Compound & Symmetry & Case & Functional & Remark & Result & experiment \\
\hline
GaAlAs2 & P3m1 & - & PET-OMAD-S (machine-learned potential) & - & average κL at 300 K 30.06 W m-1 K-1; phonon thermal conductivity perpendicular to the c-axis at 300 K 32.45 W m-1 K-1; c-axis lattice thermal conductivity at 300 K 25.28 W m-1 K-1; average κL at 300 K (isotopically pure) 30.45 W m-1 K-1 & Al0.5Ga0.5As (alloy, F-43m): thermal conductivity = 11 W/(m K) (alloy) \\
pyrite-type magnesium ditelluride & - & - & PET-OMAD-S (machine-learned potential) & - & average κL at 300 K 3.125 W m-1 K-1; average κL at 300 K (isotopically pure) 3.334 W m-1 K-1 & - \\
cubic BAs & F-43m & - & GGA-PBEsol & - & average κL at 300 K 1174 W m-1 K-1; average κL at 300 K (isotopically pure) 1342 W m-1 K-1 & thermal conductivity = 11.4 W/(cm K) (zincblende) \\
hexagonal Li3P & P63/mmc & -1% biaxial strain in the (0001) plane & GGA-PBEsol & doubtful & average κL at 300 K 3.694 W m-1 K-1; phonon thermal conductivity perpendicular to the c-axis at 300 K 3.799 W m-1 K-1; c-axis lattice thermal conductivity at 300 K 3.483 W m-1 K-1; average κL at 300 K (isotopically pure) 3.715 W m-1 K-1 & - \\
cristobalite-type boron arsenate & - & - & PET-OMat-S (machine-learned potential) & - & average κL at 300 K 43.75 W m-1 K-1; phonon thermal conductivity perpendicular to the c-axis at 300 K 45.34 W m-1 K-1; c-axis lattice thermal conductivity at 300 K 40.58 W m-1 K-1; average κL at 300 K (isotopically pure) 43.89 W m-1 K-1 & - \\
aluminum nitride (AlN) & F-43m & - & PET-MAD-S 1.6 (machine-learned potential) & - & average κL at 300 K 298.3 W m-1 K-1; average κL at 300 K (isotopically pure) 298.8 W m-1 K-1 & AlN (P63mc): thermal conductivity = 180 W/(m K) (substrate ceramic) \\
β-cristobalite silicon dioxide & I-42d & - & PET-OMAD-S (machine-learned potential) & - & average κL at 300 K 10.54 W m-1 K-1; phonon thermal conductivity perpendicular to the c-axis at 300 K 10.93 W m-1 K-1; c-axis lattice thermal conductivity at 300 K 9.756 W m-1 K-1; average κL at 300 K (isotopically pure) 10.55 W m-1 K-1 & SiO2 (amorphous, fused quartz glass): thermal conductivity = 1.4 W/(m K); SiO2 (quartz, P3121): thermal conductivity = 0.0621 W/(cm K) (single crystal, in the basal plane, 300 K, recommended values, high purity), thermal conductivity = 12 W/(m K) (along c, normal conditions) \\
NaCl-type strontium selenide & - & at 2 GPa & PET-OMat-S (machine-learned potential) & - & average κL at 300 K 16.83 W m-1 K-1; average κL at 300 K (isotopically pure) 18.00 W m-1 K-1 & - \\
wurtzite aluminium phosphide & P6_3mc & - & GGA-PBEsol & - & average κL at 300 K 74.09 W m-1 K-1; phonon thermal conductivity perpendicular to the c-axis at 300 K 74.89 W m-1 K-1; c-axis lattice thermal conductivity at 300 K 72.49 W m-1 K-1; average κL at 300 K (isotopically pure) 74.09 W m-1 K-1 & AlP (F-43m): thermal conductivity = 0.9 W/(cm K) (300 K); AlP (cubic, F-43m): thermal conductivity = 92 W/(m K) \\
MgBe2N2 & P-3m1 & at 4.5 GPa & PET-MAD-S 1.6 (machine-learned potential) & - & average κL at 300 K 44.48 W m-1 K-1; phonon thermal conductivity perpendicular to the c-axis at 300 K 51.30 W m-1 K-1; c-axis lattice thermal conductivity at 300 K 30.82 W m-1 K-1; average κL at 300 K (isotopically pure) 47.00 W m-1 K-1 & - \\
LiF & Fm-3m & - & GGA-PBEsol & - & average κL at 300 K 14.33 W m-1 K-1; average κL at 300 K (isotopically pure) 14.42 W m-1 K-1 & thermal conductivity = 10.4 W/(m K) (single crystal, 309 K, air grown) \\
rock-salt lead sulphide & - & - & GGA-PBEsol & - & average κL at 300 K 2.004 W m-1 K-1; average κL at 300 K (isotopically pure) 2.006 W m-1 K-1 & thermal conductivity = 2.3 W/(m K) (polycrystal, 295 K, laser flash) \\
zinc-blende cadmium selenide & F-43m & under biaxial strain of +0.8% in the (111) plane & PET-MAD-S 1.6+D3(BJ) (machine-learned potential) & - & average κL at 300 K 9.333 W m-1 K-1; phonon thermal conductivity perpendicular to the c-axis at 300 K 9.392 W m-1 K-1; c-axis lattice thermal conductivity at 300 K 9.214 W m-1 K-1; average κL at 300 K (isotopically pure) 9.653 W m-1 K-1 & unstrained CdSe (P63mc): thermal conductivity = 9 W/(m K) (295 K); unstrained CdSe (hexagonal, P63mc): thermal conductivity = 6.9 W/(m K) (single crystal, along c); unstrained CdSe (hexagonal, point group 6mm, P63mc): thermal conductivity = 6.2 W/(m K) (single crystal, in the basal plane, 293 K) \\
Li2O & Fm-3m & at 4 GPa & PET-OMAD-S (machine-learned potential) & - & average κL at 300 K 25.42 W m-1 K-1; average κL at 300 K (isotopically pure) 26.44 W m-1 K-1 & - \\
Ca2ZnN2 & I4/mmm & under biaxial strain of -0.8% in the (001) plane & PET-MAD-S 1.6 (machine-learned potential) & - & average κL at 300 K 11.36 W m-1 K-1; phonon thermal conductivity perpendicular to the c-axis at 300 K 11.57 W m-1 K-1; c-axis lattice thermal conductivity at 300 K 10.94 W m-1 K-1; average κL at 300 K (isotopically pure) 11.99 W m-1 K-1 & - \\
Ca2PI & R-3m & - & PET-OMat-S (machine-learned potential) & - & average κL at 300 K 2.332 W m-1 K-1; phonon thermal conductivity perpendicular to the c-axis at 300 K 2.745 W m-1 K-1; c-axis lattice thermal conductivity at 300 K 1.504 W m-1 K-1; average κL at 300 K (isotopically pure) 2.342 W m-1 K-1 & - \\
NaCl-type calcium sulphide & - & - & PET-MAD-S 1.6 (machine-learned potential) & - & average κL at 300 K 24.34 W m-1 K-1; average κL at 300 K (isotopically pure) 26.14 W m-1 K-1 & - \\
aluminum arsenide (AlAs) & - & at 1.5 GPa & GGA-PBEsol & - & average κL at 300 K 74.60 W m-1 K-1; average κL at 300 K (isotopically pure) 74.60 W m-1 K-1 & AlAs (sphalerite, F-43m) at ambient pressure: thermal conductivity = 84 W/(m K) (300 K) \\
AlBN2 & R3m & - & PET-OMAD-S (machine-learned potential) & - & average κL at 300 K 35.32 W m-1 K-1; phonon thermal conductivity perpendicular to the c-axis at 300 K 32.12 W m-1 K-1; c-axis lattice thermal conductivity at 300 K 41.70 W m-1 K-1; average κL at 300 K (isotopically pure) 35.75 W m-1 K-1 & - \\
3C-silicon carbide & F-43m & - & GGA-PBEsol & - & average κL at 300 K 462.6 W m-1 K-1; average κL at 300 K (isotopically pure) 539.8 W m-1 K-1 & thermal conductivity = 4.9 W/(cm K) (β) \\
delafossite CuGaO2 & R-3m & +2.4% biaxial strain in the (0001) plane & PET-OMat-S (machine-learned potential) & - & average κL at 300 K 13.96 W m-1 K-1; phonon thermal conductivity perpendicular to the c-axis at 300 K 9.428 W m-1 K-1; c-axis lattice thermal conductivity at 300 K 23.04 W m-1 K-1; average κL at 300 K (isotopically pure) 14.12 W m-1 K-1 & - \\
rock-salt PbSe & Fm-3m & - & GGA-PBEsol & - & average κL at 300 K 1.895 W m-1 K-1; average κL at 300 K (isotopically pure) 1.905 W m-1 K-1 & thermal conductivity = 1.7 W/(m K) (cubic, single crystal, 300 K) \\
cubic SrF2 & Fm-3m & - & GGA-PBEsol & doubtful & average κL at 300 K 8.870 W m-1 K-1; average κL at 300 K (isotopically pure) 8.882 W m-1 K-1 & thermal conductivity = 0.1 W/(cm K) \\
zinc-blende ZnSe & F-43m & -1% biaxial strain in the (111) plane & PET-OMat-S (machine-learned potential) & - & average κL at 300 K 16.84 W m-1 K-1; phonon thermal conductivity perpendicular to the c-axis at 300 K 16.70 W m-1 K-1; c-axis lattice thermal conductivity at 300 K 17.12 W m-1 K-1; average κL at 300 K (isotopically pure) 17.71 W m-1 K-1 & unstrained ZnSe (F-43m): thermal conductivity = 18 W/(m K) (polycrystal, CVD), thermal conductivity = 0.19 W/(cm K), or 19 W/(m K) (298 K), thermal conductivity = 18 W/(m K) (300 K, CVD material) \\
ZrO2 & P42/nmc & at 7.5 GPa & PET-MAD-S 1.6 (machine-learned potential) & - & average κL at 300 K 7.863 W m-1 K-1; phonon thermal conductivity perpendicular to the c-axis at 300 K 8.537 W m-1 K-1; c-axis lattice thermal conductivity at 300 K 6.516 W m-1 K-1; average κL at 300 K (isotopically pure) 7.909 W m-1 K-1 & ZrO2 (tetragonal, P42/nmc) at ambient pressure: thermal conductivity = 2.5 W/(m K) (ceramic, 293 K, Y2O3-stabilised (Y-TZP)), thermal conductivity = 3 W/(m K) (ceramic, yttria-stabilised (Y-TZP)) \\
cadmium telluride (CdTe) & - & at 4 GPa & GGA-PBEsol & doubtful & average κL at 300 K 2.209 W m-1 K-1; average κL at 300 K (isotopically pure) 2.229 W m-1 K-1 & CdTe (F-43m) at ambient pressure: thermal conductivity = 7.5 W/(m K) (300 K) \\
ordered Ga0.25Al0.75As & I-42m & - & PET-OMat-S (machine-learned potential) & - & average κL at 300 K 35.87 W m-1 K-1; phonon thermal conductivity perpendicular to the c-axis at 300 K 36.60 W m-1 K-1; c-axis lattice thermal conductivity at 300 K 34.39 W m-1 K-1; average κL at 300 K (isotopically pure) 36.26 W m-1 K-1 & - \\
ordered In0.5Ga0.5N & P-4m2 & - & PET-OMAD-S (machine-learned potential) & - & average κL at 300 K 81.82 W m-1 K-1; phonon thermal conductivity perpendicular to the c-axis at 300 K 90.61 W m-1 K-1; c-axis lattice thermal conductivity at 300 K 64.24 W m-1 K-1; average κL at 300 K (isotopically pure) 86.72 W m-1 K-1 & - \\
fluorite CdF2 & Fm-3m & -1.6% biaxial strain in the (001) plane & PET-OMat-S (machine-learned potential) & - & average κL at 300 K 3.489 W m-1 K-1; phonon thermal conductivity perpendicular to the c-axis at 300 K 3.434 W m-1 K-1; c-axis lattice thermal conductivity at 300 K 3.599 W m-1 K-1; average κL at 300 K (isotopically pure) 3.496 W m-1 K-1 & unstrained CdF2 (Fm-3m): thermal conductivity = 4.4 W/(m K) (300 K, steady-state longitudinal heat flow) \\
InAl2Sb3 & I-4m2 & - & PET-OMat-S+D3(BJ) (machine-learned potential) & - & average κL at 300 K 13.35 W m-1 K-1; phonon thermal conductivity perpendicular to the c-axis at 300 K 14.98 W m-1 K-1; average κL at 300 K (isotopically pure) 13.45 W m-1 K-1 & - \\
wurtzite BeS & P63mc & - & PET-OMat-S (machine-learned potential) & - & average κL at 300 K 121.1 W m-1 K-1; phonon thermal conductivity perpendicular to the c-axis at 300 K 123.7 W m-1 K-1; c-axis lattice thermal conductivity at 300 K 116.0 W m-1 K-1; average κL at 300 K (isotopically pure) 129.4 W m-1 K-1 & - \\
ruthenium diselenide (RuSe2) & Pnnm & - & PET-OMat-S+D3(BJ) (machine-learned potential) & - & average κL at 300 K 33.87 W m-1 K-1; average κL at 300 K (isotopically pure) 40.53 W m-1 K-1 & - \\